MoSTe, 2D form, strained -2% along both in-plane axes by PBE (remark: doubtful) -> electron affinity 3.27 eV
CGe₂Si₃ (Imm2) by r2SCAN -> density of states within about 0.2 eV of the Fermi level 0.068 states/eV per atom
w-indium(III) nitride by optB88-vdW -> volume 16.0 Å³/atom [experiment: volume 15.39 Å³/atom (diffraction)]
F₁₆Mg₃MnSr₄ (Cm) by PBE+U -> formation energy -3.91 eV/atom
ordered Sn₀.₅Ge₀.₅Sb₂Te₄ (Cm), uniaxial [001] strain of +1% by PET-MAD-S 1.6 (machine-learned potential) -> volume 34.5 Å³/atom
Al₂As₅B₂Ga (Imm2), uniaxial [100] strain of -1% by MACE-MPA-0+D3(BJ) (machine-learned potential) -> energy relative to the unstrained cell 0.589 meV/atom, uniaxial stress, positive in tension -1.002 GPa
NbO₆Pb₂Sn (P4/mmm) by PBEsol -> formation energy -1.77 eV/atom
ordered In₀.₂₅Ga₀.₇₅As (Cm), (100) biaxial strain, ε = +0.8% by PBE -> energy relative to the unstrained cell 1.251 meV/atom, mean in-plane stress, positive in tension 1.039 GPa
Ge₂Ni₇PtSi₆ (Pm), (010) biaxial strain, ε = +2.4% by PBEsol -> lattice constant a 5.349 Å, lattice constant b 3.275 Å, lattice constant c 11.63 Å, density 7.493 g/cm³, mean distance to the nearest neighbour 2.310 Å, shortest distance from Si to its first shell of neighbours 2.248 Å
HfO₆Zr₂ (P-3m1) by rSCAN -> hole mass (harmonic mean over directions) 0.716 m_e
SrBiSbO6 (P312) by PBE -> static dielectric constant 11.1
RbSe₆Te₂ (R-3m), P = 3 GPa by r2SCAN -> change in volume -9.646 %